Formula	Symmetry	Case	Theory	Atomic volume [Å^3/atom]	lab value
VAgO3	R-3	-	DFT-r2SCAN	12	VAgO3 (C2/c): volume = 14.08 Å³/atom (diffraction)
Au2Pd3Y	Cmmm	-	MACE-MPA-0 (machine-learned potential)	19	-
BC8 Si	-	+3% uniaxial strain along [001]	TPSS	19	unstrained Si (Ia-3): volume = 18.26 Å³/atom (diffraction)
MoVZr	P3m1	-	optPBE-vdW	17	-